Simulation summary

r²SCAN run on PbSi9 [C2] (remark: doubtful: it includes the strain energy of another functional's geometry) finished: enthalpy of formation = 0.5 eV/atom
PBE run on CoZrP2 [P4/nmm] finished: enthalpy of formation = -1.0 eV/atom
SevenNet-0 (machine-learned potential) run on TaMoW2 [Pmmm] finished: enthalpy of formation = -0.2 eV/atom
LDA run on InTlNSb [P3m1] (remark: doubtful: it includes the strain energy of another functional's geometry) finished: enthalpy of formation = 0.2 eV/atom
PET-OMat-S (machine-learned potential) run on CaEuAl8 [Cmmm] finished: enthalpy of formation = -0.2 eV/atom
PBE+D3(BJ) run on TaNb3S8 [P3m1] finished: enthalpy of formation = -1.2 eV/atom
PBE run on CoMn2SnO6 [R3] finished: enthalpy of formation = -1.3 eV/atom
revPBE+D3(BJ) run on MgF2 [Imma], starting space group Imma finished: enthalpy of formation = -3.2 eV/atom [expt.: MgF2 (P42/mnm): formation enthalpy = -263.5 kcal/mol (single crystal, 298 K)]
optB86b-vdW run on Mg4As2O9 [P-3], P-3 site ordering, fraction of unlike pairs = 67% (remark: doubtful: it includes the strain energy of another functional's geometry) finished: enthalpy of formation = -2.2 eV/atom
PBEsol run on TiMoCo4 [F-43m] finished: enthalpy of formation = -0.1 eV/atom
PBE+D3(BJ) run on Ga6P5As [P3m1] (remark: doubtful: it includes the strain energy of another functional's geometry) finished: enthalpy of formation = -0.4 eV/atom
PBE run on HgPbO3 [Cmcm] (remark: doubtful: it includes the strain energy of another functional's geometry) finished: enthalpy of formation = -0.5 eV/atom
PET-OMat-S (machine-learned potential) run on TiMo2CrB4 [Amm2] finished: enthalpy of formation = -0.6 eV/atom
PBE run on TaNbC2 [P4/mmm] finished: enthalpy of formation = -0.6 eV/atom
PET-OMAD-S+D3(BJ) (machine-learned potential) run on K2Al2SSe3 [P3m1] finished: enthalpy of formation = -0.9 eV/atom
PET-OMat-S (machine-learned potential) run on La2SSe2, sheet finished: enthalpy of formation = -1.9 eV/atom
r²SCAN run on CuBe2As2 [P-3m1] (remark: doubtful: it includes the strain energy of another functional's geometry) finished: enthalpy of formation = 0.0 eV/atom
r²SCAN run on Zr2GeSiTe8 [Pmmm] finished: enthalpy of formation = -0.3 eV/atom
RPBE run on Y2Sc2InN5 [R3m] (remark: doubtful: it includes the strain energy of another functional's geometry) finished: enthalpy of formation = -1.4 eV/atom
r²SCAN run on FeCu4 [R-3m] (remark: doubtful: it includes the strain energy of another functional's geometry) finished: enthalpy of formation = 0.1 eV/atom
LDA run on Sr2TiPbO6 [P4/mmm] (remark: doubtful: it includes the strain energy of another functional's geometry) finished: enthalpy of formation = -2.8 eV/atom
PBEsol run on ZnCd3S2Se2 [P3m1] finished: enthalpy of formation = -0.6 eV/atom
PBEsol run on CaZn5O6 [R3] finished: enthalpy of formation = -1.7 eV/atom
PBE run on anatase HfO2 finished: enthalpy of formation = -3.5 eV/atom [expt.: HfO2 (P21/c): formation enthalpy = -1145 kJ/mol (298 K, Barin thermochemical tables)]